DFT results

Within PET-OMat-S (machine-learned potential), Si5CGe4(1 0 0) in Imm2 (7.5 Å thick) is found to have a specific surface energy of 0.98 J/m^2.
Sc on the Sr site in Sr2ZnN2 in I4/mmm (on 1 of 10 sublattice sites) was studied in r²SCAN, where its total magnetic moment per cell equals 0.999 Bohr magnetons and its largest single-site spin moment (m_max) equals 0.114 Bohr magnetons.
Within RPBE, the (10-10) surface of AgAl in R-3m (6.7 Å film) is found to have a work function Φ of 4.14 eV.
Within GFN1-xTB (tight binding), a neutral Se-on-Zr antisite in ZrSSe in P63mc (24-atom cell) (remark: doubtful: it relaxed to a cell whose proportions differ from the given one's by over 8%) is found to have an average DOS within approximately ±0.4 eV of the Fermi level of 0.460 states/eV per atom.
Within rSCAN, Bi on the Si site in CoNi3Si8 in Pm-3m (on 1 of 16 sublattice sites) is found to have an average DOS within approximately ±0.4 eV of the Fermi level of 0.252 states/eV per atom.
Within GGA-PBEsol, zinc-blende AlSb is found to have an atomic volume of 29.3 Å³/atom. Measurements on AlSb (F-43m) find a volume of 28.86 Å³/atom (diffraction).
Sr6MgCdIr2O12 in R32 was studied in MACE-MPA-0 (machine-learned potential), where its bulk modulus equals 104 GPa.
A 2D sheet of 2H-WSSe (3 ML) was studied in DFT-LDA, where its calculated electronic band gap equals 0.40 eV. As measured, WSSe (P3m1) has an optical gap of 1.89 eV (film, 1 layer, 4 K, reflectance contrast and photoluminescence).
Within PW91, the (100) surface of HInO2 in Pmn21 (5.0 Å film) is found to have an E_vac − E_VBM of 5.92 eV.
Ge substituting for As (site 2 of 5) in Ga4Al2As5Sb in P3m1 (1 in 15) was studied in GGA-PBE, where its lattice parameter along the a axis equals 4.097 angstrom, its length of lattice vector c equals 20.46 angstrom, its average distance from the dopant site to its 4 nearest neighbors equals 2.461 angstrom and its volumetric strain based on volume per atom equals -0.164 %.
Within GGA-PBEsol, a neutral Mn vacancy defect in VMnB4 in Pmmm (periodic cell with 24 atoms) is found to have an average DOS within approximately ±0.4 eV of the Fermi level of 0.414 states/eV per atom, a spin polarization near the Fermi level of 6.20 %, a total magnetic moment per cell of 4.118 Bohr magnetons and a largest single-site spin moment (m_max) of 2.017 Bohr magnetons.
Cu(1 1 1) in Fm-3m (16.8 Å thick) was studied in PW91 (remark: doubtful: it includes the strain energy of another functional's geometry), where its specific surface energy equals 1.23 J/m^2. As measured, Cu (Fm-3m) has a mean surface energy of 1.75 J/m² (in ultra high vacuum or helium).
Within SevenNet-0 (machine-learned potential), a neutral Ag vacancy defect in AgAlSeTe in I212121 (32-atom supercell, elemental reference states) is found to have a formation energy of 0.16 eV.
α-HGaO2(0 1 0) in Pnma (6.0 Å thick) was studied in GGA-PBEsol, where its conduction band minimum below the vacuum level equals 4.47 eV.
The (110) surface of B2 WMo in Pm-3m (4.4 Å film) was studied in r²SCAN, where its specific surface energy equals 3.11 J/m^2.
Sb on the As site in CuAu-ordered Ga2PAs (on 1 of 8 sublattice sites) was studied in GGA-PBEsol, where its lattice parameter along the a axis equals 3.940 angstrom, its length of lattice vector c equals 5.580 angstrom, its average distance from the dopant site to its 4 nearest neighbors equals 2.569 angstrom and its volumetric strain based on volume per atom equals 1.546 %.
The (110) surface of FePt2Ni in Pmmm (8.6 Å film) was studied in GGA-PBE, where its net magnetization equals 1.09 Bohr magnetons per atom.
A 2D sheet of InCr2FeO4Cl4 was studied in r²SCAN (remark: not the ground state; doubtful: it includes the strain energy of another functional's geometry), where its alloy formation energy referenced to the corresponding InCr3O4Cl4 and InFe3O4Cl4 sheets equals 0.884 meV/atom.
Within r²SCAN, the (10-10) surface of alpha-quartz SiO2 in P3121 (10.0 Å film) is found to have a specific surface energy of 2.19 J/m^2. Experimentally, the (10-10) surface of SiO2 (P3121) has a surface energy of 1.03 J/m² (quartz, (10-10) face).
TiNbGe2Si2 in C2 was studied in SevenNet-0 (machine-learned potential), where its bulk modulus equals 139 GPa.
Within GGA-PBE, NaCl-type SnSe(0 0 1) (12.0 Å thick) is found to have a specific surface energy of 0.10 J/m^2.
Within GGA-PBEsol, Pt substituting for Au in AuCu3 in P-6m2 (25% Pt) is found to have a lattice parameter along the a axis of 2.681 angstrom, a length of lattice vector c of 8.365 angstrom, an average distance from the dopant site to its 12 nearest neighbors of 2.685 angstrom and a volumetric strain based on volume per atom of -1.151 %.
Within SCAN, the (0001) surface of α-quartz GeO2 in P3221 (9.5 Å film) is found to have an E_vac − E_VBM of 8.64 eV.
Ni8Al4Bi3Sb in Cm was studied in r²SCAN, where its average DOS within approximately ±0.4 eV of the Fermi level equals 0.423 states/eV per atom.